Computed values

With r2SCAN, we obtain for orthorhombic Ir2Rh intermetallic (space group Immm) a unit-cell edge length a of 2.708 Å, a cell length b of 3.829 Å, a c of 8.113 Å, a ρ of 19.24 g/cc, an average nearest-neighbor distance ⟨dNN⟩ of 2.692 Å and a minimum atomic pair distance r_min of 2.692 Å.
Calculations on cubic barium zirconium oxide with HSE06 yield a unit-cell edge length a of 4.194 Å. Experimentally, it has a = 4.192 Å (cubic perovskite).
With r2SCAN, we obtain for rhombohedral francium rubidium silver arsenide FrRb2Ag3As2 (space group R-3m) a unit-cell edge length a of 6.269 Å and a c of 22.07 Å.
Calculations on trigonal Ca2MgCu2 intermetallic (space group P-3m1) with r2SCAN yield a unit-cell edge length a of 4.376 Å and a c of 7.937 Å.
Calculations on MgCdTe2 (space group Pmc21) with r2SCAN yield a unit-cell edge length a of 4.608 Å, a cell length b of 7.959 Å and a c of 7.531 Å.
With r2SCAN, we obtain for rhombohedral strontium zinc platinum oxide Sr3ZnPtO6 (space group R-3c) a unit-cell edge length a of 9.601 Å and a c of 11.24 Å. In the lab, it shows a = 9.627, c = 11.229 Å (293 K, diffraction).
With r2SCAN, we obtain for Ni6AuCu2Sn3 (space group I4/mmm) a unit-cell edge length a of 4.195 Å and a c of 18.34 Å.
With r2SCAN, we obtain for Mn substituting for Cu (8-fold site) in Sr5Cu3 (space group Fmmm) (1 in 12) a unit-cell edge length a of 11.62 Å, a cell length b of 11.60 Å, a c of 15.92 Å, a mean dopant-site bond length (CN = 8) of 3.581 Å and a change in cell volume per atom of 1.561 %.
Calculations on orthorhombic indium aluminum nitride InAl4N5 (space group Imm2) with r2SCAN yield a unit-cell edge length a of 3.163 Å, a cell length b of 15.95 Å and a c of 4.481 Å.
With r2SCAN, we obtain for S substituting for Te in NiTe (space group R3m) (1 in 15) a unit-cell edge length a of 10.39 Å, a c of 3.589 Å, a mean dopant-site bond length (CN = 5) of 2.389 Å and a change in cell volume per atom of -1.853 %.
With r²SCAN+D3(BJ), we obtain for As substituting for Se (site 1 of 7) in monoclinic In5Ga3TeSe7 (space group Pm) (7.14% As substitution) a unit-cell edge length a of 6.937 Å, a cell length b of 3.979 Å, a c of 16.47 Å, a mean dopant-site bond length (CN = 3) of 2.570 Å and a change in cell volume per atom of -0.424 %.
With r2SCAN, we obtain for Sb substituting for Te in a sheet of WSTe (1 out of 12) a unit-cell edge length a of 3.359 Å, a cell length b of 5.802 Å, a thickness between the outermost atoms of 3.844 Å, a mean dopant-site bond length (CN = 3) of 2.784 Å and a relative variation of the area per atom of -0.223 %.
Calculations on a (11-20)-cut slab of yttrium hafnium phosphide YHfP2 (slab thickness of about 8 Å, surface indexed in the ordered cell) with PBEsol yield a unit-cell edge length a of 6.556 Å, a cell length b of 6.627 Å, an average nearest-neighbor distance ⟨dNN⟩ of 2.566 Å and a thickness between the outermost atoms of 5.954 Å.
With r2SCAN, we obtain for Pd substituting for Ag (site 1 of 4) in rhombohedral Ag4Cu3Al intermetallic (space group R3m) (1 out of 16) a unit-cell edge length a of 2.800 Å, a c of 52.60 Å, a mean dopant-site bond length (CN = 12) of 2.789 Å and a change in cell volume per atom of -0.594 %.
With r²SCAN+D3(BJ), we obtain for SbAsTe3 (space group Pnma) a unit-cell edge length a of 10.24 Å, a cell length b of 4.131 Å and a c of 14.88 Å.
With r2SCAN, we obtain for Zn substituting for Sn (6-fold site) in rhombohedral Ir2PdSn4 intermetallic (space group R-3m) (1 out of 16) a unit-cell edge length a of 4.190 Å, a c of 28.20 Å, a mean dopant-site bond length (CN = 6) of 2.766 Å and a change in cell volume per atom of -0.912 %.
With r2SCAN, we obtain for Au substituting for Hg (site 4 of 4) in tetragonal Hg7STe6 (space group I-4m2) (1 out of 14) a unit-cell edge length a of 4.549 Å, a c of 45.46 Å, a mean dopant-site bond length (CN = 4) of 2.717 Å and a change in cell volume per atom of -1.329 %.
With r2SCAN, we obtain for Bi substituting for S (next to 4 Cd) in trigonal cadmium mercury sulfide CdHgS2 (space group P3m1) (1 out of 16) a unit-cell edge length a of 4.191 Å, a c of 13.86 Å, a mean dopant-site bond length (CN = 4) of 2.821 Å and a change in cell volume per atom of 2.487 %.
With r2SCAN, we obtain for Sb substituting for P (site 1 of 2) in rhombohedral Ga7P6As (space group R3) (1 out of 12) a unit-cell edge length a of 10.34 Å, a c of 9.575 Å, a mean dopant-site bond length (CN = 4) of 2.572 Å and a change in cell volume per atom of 2.606 %.
Calculations on Ni substituting for Cu (7-fold site) in SrCu3Ge2 (space group P63/mmc) (1 in 18) with r2SCAN yield a unit-cell edge length a of 4.110 Å, a c of 14.47 Å, a mean dopant-site bond length (CN = 7) of 2.443 Å and a change in cell volume per atom of -0.371 %.
Calculations on stannite copper cadmium tin selenide with r2SCAN yield a unit-cell edge length a of 5.853 Å and a c of 11.47 Å. In the lab, it shows a = 5.832 Å (tetragonal).
With r2SCAN, we obtain for C substituting for N (site 1 of 2) in monoclinic yttrium hafnium nitride YHf2N3 (space group C2/m) (1 out of 15) a unit-cell edge length a of 5.692 Å, a cell length b of 9.862 Å, a c of 3.264 Å, a mean dopant-site bond length (CN = 6) of 2.301 Å and a change in cell volume per atom of 0.685 %.
Calculations on Cu substituting for Mg (5-fold site) in tetragonal magnesium boronitride (space group P4/mmm) (1 out of 24) with r2SCAN yield a unit-cell edge length a of 3.081 Å, a c of 7.816 Å, a mean dopant-site bond length (CN = 5) of 2.283 Å and a change in cell volume per atom of -0.624 %.
With r²SCAN+D3(BJ), we obtain for monoclinic tantalum niobium molybdenum selenide Ta2Nb2MoSe10 (space group Cm) a unit-cell edge length a of 5.933 Å, a cell length b of 3.425 Å and a c of 32.10 Å.